First-principles data

HSE06 predicts that α-tin(II) oxide has a calculated electronic band gap of 0.56 eV. Experiment gives it a band gap of 0.7 eV.

GGA-PBE predicts that Bi2LaO4I [No. 123] has a calculated electronic band gap of 1.20 eV.